DFT results

Task: estimate the PBEsol result for NaAgBi2O6 in R3.
Answer: volume per atom 14.4 Å^3/atom

Task: estimate the LDA result for CdZn2S3 (cadmium zinc sulfide) in I-4m2, tetragonal.
Answer: volume per atom 20.6 Å^3/atom

In experiments on NbRu2Al (Fm-3m), the volume is 14.43 Å³/atom (diffraction).
Task: estimate the PET-MAD-S 1.6 (machine-learned potential) result for the Nb-Ru-Al compound NbRu2Al in P4/mmm, tetragonal.
Answer: volume per atom 14.7 Å^3/atom

Task: estimate the PET-OMAD-S (machine-learned potential) result for In4PN3 in P-43m, cubic.
Answer: volume per atom 17.7 Å^3/atom

Task: estimate the PBE result for AlGa4P4Sb in Cm.
Answer: volume per atom 22.4 Å^3/atom

Task: estimate the PET-OMat-S (machine-learned potential) result for Al3GaN4 (aluminum gallium nitride) in P-43m, cubic.
Answer: volume per atom 10.9 Å^3/atom

Experiment gives InAs (F-43m) a volume of 27.79 Å³/atom (diffraction).
Task: estimate the MACE-MPA-0 (machine-learned potential) result for InAs (indium arsenide).
Answer: volume per atom 29.7 Å^3/atom

Q: What does r2SCAN+rVV10 give for Al2GaB3N3P3 in P-62m, hexagonal?
A: The volume per atom is 15.0 Å^3/atom.

Task: estimate the r2SCAN result for K4Na4O2I3Cl in Amm2, orthorhombic.
Answer: volume per atom 29.8 Å^3/atom

Task: estimate the PBEsol result for MgZn3O4 (magnesium zinc oxide) in Amm2, orthorhombic.
Answer: volume per atom 12.4 Å^3/atom

Task: estimate the PET-OMAD-S (machine-learned potential) result for Si6GeCSn4 in C2, monoclinic.
Answer: volume per atom 22.4 Å^3/atom

Task: estimate the SevenNet-0 (machine-learned potential) result for Cu2GeTe3 (copper germanium telluride) in Imm2, orthorhombic.
Answer: volume per atom 27.5 Å^3/atom

Task: estimate the WC result for HfZr2TiSO7 in C2, monoclinic.
Answer: volume per atom 14.7 Å^3/atom

Q: What does PBEsol give for SnGeO4 in Pc?
A: The volume per atom is 16.9 Å^3/atom.

Experimentally, MgSiO3 (Pbca) has a volume of 10.43 Å³/atom (diffraction).
Task: estimate the PBEsol result for MgSiO3 in C2/m.
Answer: volume per atom 10.0 Å^3/atom

Task: estimate the PBE result for Cd2HfSiO6 in Cm, monoclinic.
Answer: volume per atom 11.4 Å^3/atom